Computed values

With r2SCAN meta-GGA, we obtain for tetragonal Ag2Si2Sr in I4/mmm ((001) in-plane biaxial strain of +1%) an a-axis lattice constant of 4.434 Å, a lattice constant c of 10.39 Å, a crystal density of 5.846 g/cm^3, a mean distance to the closest neighbouring atom of 2.655 Å, a minimum first-shell distance around Ag of 2.641 Å and a longest Ag–neighbour distance in the first coordination sphere of 2.641 Å. As measured, unstrained Ag2Si2Sr (I4/mmm) has a = 4.383, c = 10.464 Å (X-ray powder diffraction). As measured, unstrained Ag2Si2Sr (ThCr2Si2 type, I4/mmm) has a density of 5.94 g/cm³ (X-ray density, X-ray diffraction).
Calculations on rhombohedral Ge4S3SnTe2 in R3m ((0001) in-plane biaxial strain of +1.6%) with r2SCAN meta-GGA yield an a-axis lattice constant of 4.057 Å, a lattice constant c of 52.41 Å, a crystal density of 5.073 g/cm^3, a mean distance to the closest neighbouring atom of 2.698 Å, a minimum first-shell distance around S of 2.595 Å and a longest S–neighbour distance in the first coordination sphere of 3.103 Å.
With DFT (PBEsol), we obtain for Fe3Ni in Immm (at 2 GPa) an a-axis lattice constant of 2.877 Å, a b-axis lattice constant of 3.913 Å, a lattice constant c of 7.807 Å, a crystal density of 8.547 g/cm^3 and a mean distance to the closest neighbouring atom of 2.411 Å.
With DFT (PBEsol), we obtain for tetragonal ClNU in P4/nmm (+3% axial strain in the [001] direction) an a-axis lattice constant of 3.792 Å, a lattice constant c of 7.179 Å, a crystal density of 9.248 g/cm^3, a mean distance to the closest neighbouring atom of 2.502 Å, a minimum first-shell distance around Cl of 3.059 Å and a longest Cl–neighbour distance in the first coordination sphere of 3.383 Å. As measured, unstrained ClNU (P4/nmm) has a = 3.979, c = 6.811 Å.
With r2SCAN meta-GGA, we obtain for tetragonal Ag3F7Mg2 in I4/mmm (at 16 GPa) an a-axis lattice constant of 3.713 Å, a lattice constant c of 19.18 Å, a crystal density of 6.345 g/cm^3, a mean distance to the closest neighbouring atom of 1.987 Å and a mean Mg-site bond distance (CN = 6) of 1.872 Å.
Calculations on trigonal MoSe4Ta2Te2 in P3m1 with r2SCAN+rVV10 yield an a-axis lattice constant of 3.474 Å, a lattice constant c of 20.71 Å, a crystal density of 7.891 g/cm^3, a mean distance to the closest neighbouring atom of 2.636 Å, a minimum first-shell distance around Te of 2.709 Å and a longest Te–neighbour distance in the first coordination sphere of 2.711 Å.
With r2SCAN meta-GGA, we obtain for beta-ZrSi in Cmcm (-1% uniaxial strain along [001]) an a-axis lattice constant of 3.792 Å, a b-axis lattice constant of 9.955 Å, a lattice constant c of 3.718 Å, a crystal density of 5.646 g/cm^3, a mean distance to the closest neighbouring atom of 2.583 Å and a minimum first-shell distance around Si of 2.428 Å. When ZrSi (Cmcm) is measured, a = 3.752, b = 9.9, c = 3.749 Å (powder, Debye-Scherrer X-ray diffraction, on the paper's own axes). When unstrained ZrSi (phase not stated) is measured, the density is 5.65 g/cm³ (X-ray density).
With r2SCAN meta-GGA, we obtain for triclinic Mg4O8TiZr in P-1 an a-axis lattice constant of 5.699 Å, a b-axis lattice constant of 6.005 Å, a lattice constant c of 6.011 Å, a crystal density of 3.534 g/cm^3 and a mean distance to the closest neighbouring atom of 1.962 Å.
With r2SCAN meta-GGA, we obtain for rhombohedral S2SeSn5Te2 in R-3m an a-axis lattice constant of 4.304 Å, a lattice constant c of 52.36 Å, a crystal density of 5.883 g/cm^3, a mean distance to the closest neighbouring atom of 3.003 Å, a minimum first-shell distance around Te of 3.150 Å and a longest Te–neighbour distance in the first coordination sphere of 3.151 Å.
Calculations on tetragonal C2Mn6O in P42/mnm with r2SCAN meta-GGA yield an a-axis lattice constant of 4.755 Å, a lattice constant c of 8.778 Å, a crystal density of 6.186 g/cm^3 and a mean distance to the closest neighbouring atom of 1.972 Å.
With r2SCAN meta-GGA, we obtain for trigonal CN3Nb3Ti in P3m1 ((0001) in-plane biaxial strain of +0.8%) an a-axis lattice constant of 3.076 Å, a lattice constant c of 10.55 Å, a crystal density of 7.312 g/cm^3, a mean distance to the closest neighbouring atom of 2.177 Å, a minimum first-shell distance around Ti of 2.110 Å and a longest Ti–neighbour distance in the first coordination sphere of 2.274 Å.
With r2SCAN meta-GGA, we obtain for tetragonal Cl6KRbZr in I-4 an a-axis lattice constant of 7.102 Å, a lattice constant c of 10.45 Å, a crystal density of 2.701 g/cm^3 and a mean distance to the closest neighbouring atom of 2.666 Å.
Calculations on tetragonal BiTi7 in I4/mmm ((110) in-plane biaxial strain of -3%) with r2SCAN meta-GGA yield an a-axis lattice constant of 4.052 Å, a lattice constant c of 16.95 Å, a crystal density of 6.497 g/cm^3, a mean distance to the closest neighbouring atom of 2.796 Å, a minimum first-shell distance around Bi of 2.796 Å and a longest Bi–neighbour distance in the first coordination sphere of 3.025 Å.
With r2SCAN meta-GGA, we obtain for Hf2Ti2IrCu in P4/mmm (-2.4% biaxial strain in the (001) plane) an a-axis lattice constant of 3.018 Å, a lattice constant c of 10.91 Å, a crystal density of 11.83 g/cm^3, a mean distance to the closest neighbouring atom of 2.749 Å, a minimum first-shell distance around Ir of 2.682 Å and a longest Ir–neighbour distance in the first coordination sphere of 2.682 Å.
Calculations on monoclinic C5FeO5 in C2/c (at 1 GPa) with HSE06+D3 yield an a-axis lattice constant of 11.42 Å, a b-axis lattice constant of 6.573 Å, a lattice constant c of 9.013 Å, a crystal density of 2.025 g/cm^3, a mean distance to the closest neighbouring atom of 1.201 Å and a minimum first-shell distance around Fe of 1.778 Å. As measured, C5FeO5 (C2/c) has a = 11.71, b = 6.8, c = 9.28 Å (X-ray diffraction, on the paper's own axes).
With HSE06+D3, we obtain for monoclinic C6F4I2 in P21/c (at 1 GPa) an a-axis lattice constant of 7.895 Å, a b-axis lattice constant of 5.920 Å, a lattice constant c of 8.857 Å, a crystal density of 3.275 g/cm^3, a mean distance to the closest neighbouring atom of 1.464 Å and a minimum first-shell distance around C of 1.336 Å. In experiments on C6F4I2 (P21/c), a = 6.219, b = 11.617, c = 5.788 Å (180 K, X-ray diffraction, on the paper's own axes).
With r2SCAN meta-GGA, we obtain for α-CW an a-axis lattice constant of 2.912 Å, a lattice constant c of 2.837 Å, a crystal density of 15.61 g/cm^3, a mean distance to the closest neighbouring atom of 2.200 Å, a minimum first-shell distance around C of 2.200 Å and a longest C–neighbour distance in the first coordination sphere of 2.200 Å. Experiment gives it a = 2.903, c = 2.833 Å (hexagonal) and a density of 15630 kg/m³ (hexagonal).
With r2SCAN meta-GGA, we obtain for tetragonal GeO4W in P4/mmm (at 3 GPa) an a-axis lattice constant of 3.415 Å, a lattice constant c of 4.893 Å, a crystal density of 9.327 g/cm^3, a mean distance to the closest neighbouring atom of 2.093 Å, a minimum first-shell distance around W of 2.089 Å and a longest W–neighbour distance in the first coordination sphere of 2.089 Å.
With r2SCAN meta-GGA, we obtain for triclinic As2Ga6PSb3 in P1 an a-axis lattice constant of 4.150 Å, a b-axis lattice constant of 7.194 Å, a lattice constant c of 10.98 Å, a crystal density of 5.277 g/cm^3 and a mean distance to the closest neighbouring atom of 2.478 Å.
Calculations on tetragonal Au2NiPd3 in P4/mmm (non-spin-polarized) with DFT (PBEsol) yield an a-axis lattice constant of 2.809 Å, a lattice constant c of 11.13 Å, a crystal density of 14.59 g/cm^3 and a mean distance to the closest neighbouring atom of 2.673 Å.
Calculations on cubic Ba2MoNbO6 in Fm-3m (at 20 GPa) with DFT (PBEsol) (remark: not the ground state) yield an a-axis lattice constant of 7.858 Å, a crystal density of 7.659 g/cm^3, a mean distance to the closest neighbouring atom of 2.123 Å, a minimum first-shell distance around Ba of 2.778 Å, a longest Ba–neighbour distance in the first coordination sphere of 2.778 Å and a volume change of -8.261 %.
Calculations on trigonal CuIn5Pd4 in P3m1 with r2SCAN meta-GGA yield an a-axis lattice constant of 3.228 Å, a lattice constant c of 20.72 Å, a crystal density of 9.443 g/cm^3, a mean distance to the closest neighbouring atom of 2.719 Å, a minimum first-shell distance around In of 2.698 Å and a longest In–neighbour distance in the first coordination sphere of 2.782 Å.
Calculations on monoclinic CoO8ScV3 in Cc with PBE+U yield an a-axis lattice constant of 5.945 Å, a b-axis lattice constant of 10.39 Å, a lattice constant c of 9.627 Å and an angle β between the conventional lattice vectors a and c of 90.60 °.
Calculations on orthorhombic GaNNb3 in Cmcm ((001) in-plane biaxial strain of +0.8%) with r2SCAN meta-GGA yield an a-axis lattice constant of 3.327 Å, a b-axis lattice constant of 10.65 Å, a lattice constant c of 8.280 Å, a crystal density of 8.210 g/cm^3, a mean distance to the closest neighbouring atom of 2.274 Å and a minimum first-shell distance around Nb of 2.132 Å.
With HSE06+D3, we obtain for triclinic C14H4S12 in P-1 (+3% axial strain in the [010] direction) (remark: doubtful: the cells may differ in a second way, such as a distortion that only some of them made, so their differences needn't come from the stated change) an a-axis lattice constant of 6.289 Å, a lattice constant c of 12.28 Å, a crystal density of 1.875 g/cm^3 and an average lateral strain of -0.679 %.
With DFT (PBEsol), we obtain for orthorhombic Fe5PdPt4 in Pmmm (at 12 GPa) an a-axis lattice constant of 2.641 Å, a b-axis lattice constant of 3.653 Å, a lattice constant c of 13.21 Å, a crystal density of 15.19 g/cm^3, a mean distance to the closest neighbouring atom of 2.610 Å and a minimum first-shell distance around Fe of 2.604 Å.
Calculations on orthorhombic Co3Fe3Mn in Fmm2 (+2.4% axial strain in the [010] direction) with r2SCAN meta-GGA yield an a-axis lattice constant of 2.832 Å, a b-axis lattice constant of 4.157 Å, a lattice constant c of 28.13 Å, a crystal density of 8.008 g/cm^3, a mean distance to the closest neighbouring atom of 2.437 Å and a minimum first-shell distance around Co of 2.418 Å.
With HSE06 hybrid DFT, we obtain for tetragonal AgB2CuSe4 in I-4 ((001) in-plane biaxial strain of +1.5%) an a-axis lattice constant of 5.624 Å, a lattice constant c of 9.232 Å, a crystal density of 5.788 g/cm^3, a mean distance to the closest neighbouring atom of 2.199 Å, a minimum first-shell distance around Cu of 2.506 Å and a longest Cu–neighbour distance in the first coordination sphere of 2.506 Å.
With r2SCAN meta-GGA, we obtain for LaY5Bi6 in C2/m (-2.4% uniaxial strain along [100]) an a-axis lattice constant of 7.625 Å, a b-axis lattice constant of 13.61 Å, a lattice constant c of 7.882 Å, a crystal density of 7.913 g/cm^3, a mean distance to the closest neighbouring atom of 3.147 Å and a minimum first-shell distance around Y of 3.107 Å.
With r2SCAN+rVV10, we obtain for triclinic C10H14FeN4O12 in P-1 an a-axis lattice constant of 4.943 Å, a lattice constant c of 9.479 Å, a crystal density of 2.056 g/cm^3, a mean distance to the closest neighbouring atom of 1.138 Å, a minimum first-shell distance around Fe of 2.026 Å and a longest Fe–neighbour distance in the first coordination sphere of 2.159 Å. As measured, C10H14FeN4O12 (P-1) has a = 5.036, b = 9.626, c = 8.128 Å (292 K, X-ray diffraction, on the paper's own axes).
Calculations on orthorhombic In2Te5 in Cmc21 with r2SCAN+rVV10 yield an a-axis lattice constant of 4.324 Å, a b-axis lattice constant of 16.66 Å, a lattice constant c of 13.68 Å, a crystal density of 5.846 g/cm^3 and a mean distance to the closest neighbouring atom of 2.818 Å.
With r2SCAN meta-GGA, we obtain for monoclinic CaO8P2Ti in C2/m ((100) in-plane biaxial strain of +3.6%) an a-axis lattice constant of 7.827 Å, a b-axis lattice constant of 5.418 Å, a lattice constant c of 7.258 Å, a crystal density of 2.998 g/cm^3, a mean distance to the closest neighbouring atom of 1.629 Å and a minimum first-shell distance around P of 1.503 Å.